Calculated properties

1. TiTa (Cmmm), +1% biaxial strain in the (001) plane: PBEsol V/N 17.1 A^3/atom
2. hexagonal SeTeW (P6₃mc), ε_biax = +0.75% in the (0001) plane: r2SCAN+D3(BJ) V/N 23.1 A^3/atom
3. orthorhombic F₁₂MgNi₃Rb₄ (Cmmm): PBE+U V/N 14.1 A^3/atom
4. orthorhombic Pt₃Sc₂Si₂ (Pbam), ε_biax = +1.5% in the (010) plane: PET-OMAD-S (machine-learned potential) V/N 16.1 A^3/atom [lab value: unstrained Pt3Sc2Si2 (Pbam): volume = 15.87 Å³/atom (298 K, diffraction)]
5. hexagonal MgO₃Zn₂ (P6₃mc), ε_[11̄00] = +0.8%, uniaxial: PBEsol V/N 11.9 A^3/atom
6. monoclinic Mn₂SeTe (P2/m), ε_[001] = -3%, uniaxial: r²SCAN V/N 22.1 A^3/atom
7. rhombohedral AlGa₂N₄Sc (R3m): PBEsol V/N 9.6 A^3/atom
8. tetragonal BiO₆ScSr₂ (P4/mmm): PBE V/N 14.7 A^3/atom